DFT results

## Bi2Sb2SeTe2S3, sheet
PBE0@PBE results
E_vac − E_VBM: 5.9 eV

## K5NBr2 in P4/mmm, P = 2 GPa
PBE results
V/N: 30 Å^3/atom

## MnFe2Ni3 in C2/m, -1.5% biaxial strain in the (100) plane, other dimensions held
PBEsol results
mean distance to the closest neighbouring atom: 2.434 Å
shortest bond length from Fe to its first coordination sphere: 2.416 Å
d_max from Fe to its first coordination shell: 2.506 Å

## ferroelectric LiNbO3 in R3c, at 3 GPa
PBE results
V/N: 11 Å^3/atom
experimental value: LiNbO3 (R3c) at ambient pressure: volume 10.62 Å³/atom (diffraction)